## hexagonal diamond elemental silicon, (11-20) surface plane, 3.8 Å film, hydrogen-capped
LDA results
ionization potential: 5.78 eV

## HgZnS2 (R3m, rhombohedral), (11-20) surface plane, 4.0 Å film
PBEsol results
ionization potential: 5.89 eV

## HfSSe (P63mc, hexagonal), isolated sheet, 2 layers
vdW-DF-cx results
remark: doubtful
ionization potential: 6.32 eV

## MgZnO2 (R-3m, rhombohedral), (10-10) surface plane, 5.3 Å film
LDA results
ionization potential: 5.26 eV

## α-caesium chloride, (110) surface plane, 17.3 Å film
WC results
ionization potential: 5.41 eV
measured: CsCl (Pm-3m): ionisation energy 7.71 eV (photoelectric threshold)

## zinc-blende aluminium antimonide, (110) surface plane, 19.8 Å film
rSCAN results
ionization potential: 5.10 eV
measured: ionisation energy 5.22 eV ((110) face)

## zinc-blende CdSe (F-43m), (110) surface, 8.6 Å film
HSE06@PBE results
ionization potential: 6.25 eV
measured: CdSe (phase not stated): ionisation energy 6.62 eV (single crystal, (110) face, 1x1 surface)

## K2MgCl4 (I4/mmm, tetragonal), (100) surface plane, 4.9 Å film
PBEsol results
ionization potential: 6.50 eV

## InAlPSb (R3m, rhombohedral), (11-20) surface plane, 8.5 Å film
PBE results
ionization potential: 4.91 eV

## In2AlP2As (P3m1, trigonal), (11-20) surface plane, 8.3 Å film
r2SCAN+D3(BJ) results
ionization potential: 5.57 eV

## TaReS4 (Pm, monoclinic), isolated sheet, 3 layers
HSEsol results
remark: doubtful
ionization potential: 5.74 eV

## ZrO2 (zirconium(IV) oxide) (Pca21, orthorhombic), (100) surface plane, 7.9 Å film
HSE06@PBE results
ionization potential: 8.54 eV

## anticotunnite dirubidium sulfide, (010) surface plane, 5.0 Å film
PBE0@PBE results
ionization potential: 3.29 eV

## Al2CS (R3m, rhombohedral), (11-20) surface plane, 6.9 Å film
PBE results
ionization potential: 4.85 eV

## NbWReS6, isolated sheet
LDA results
ionization potential: 5.99 eV

## In2CTe (R3m), (11-20) surface, 4.0 Å film
PBE results
ionization potential: 5.01 eV